First-principles data

* Rb2KInI4 in P2/m: PBEsol (remark: without LO-TO splitting) highest zone-center phonon frequency 110 cm⁻¹
* cubic SnS in Fm-3m, #225, lattice fixed to that of ZnS: PET-MAD-S 1.6 (machine-learned potential) (remark: without LO-TO splitting) highest zone-center phonon frequency 270 cm⁻¹
* tetragonal CaAl2S4 in P-42m, #111: PBEsol (remark: without LO-TO splitting) highest zone-center phonon frequency 492 cm⁻¹
* scheelite CaWO4, +3% axial strain in the [001] direction: PBEsol (remark: without LO-TO splitting) highest zone-center phonon frequency 905 cm⁻¹ [measured: unstrained CaWO4 (scheelite, I41/a): highest zone-centre phonon 912 cm⁻¹ (quoted from earlier observation)]
* K2NiF4-type Ca2SiO4 in I4/mmm, #139, biaxially strained by +2% in the (100) plane: BEEF-vdW (remark: without LO-TO splitting) highest zone-center phonon frequency 718 cm⁻¹
* Ca4GaSb in P4/mmm: PBEsol (remark: without LO-TO splitting) highest zone-center phonon frequency 209 cm⁻¹
* trigonal In2GaN3 in P-3m1, #164, +1.5% axial strain in the [0001] direction: PBEsol (remark: without LO-TO splitting) highest zone-center phonon frequency 550 cm⁻¹
* orthorhombic CoPdB2 in Amm2, #38: PBEsol (remark: without LO-TO splitting) highest zone-center phonon frequency 743 cm⁻¹
* tetragonal SrTa2O6 in P4/mmm, #123: GAM (remark: without LO-TO splitting) highest zone-center phonon frequency 849 cm⁻¹
* rhombohedral In3Al4P7 in R3m, #160: PET-OMAD-S (machine-learned potential) (remark: without LO-TO splitting) highest zone-center phonon frequency 450 cm⁻¹
* monoclinic CoAuBi3 in P21/m, #11: PET-OMat-S (machine-learned potential) (remark: without LO-TO splitting) highest zone-center phonon frequency 203 cm⁻¹
* rhombohedral Cd3Mg2STe4 in R3m, #160: HSE06 (remark: without LO-TO splitting) highest zone-center phonon frequency 359 cm⁻¹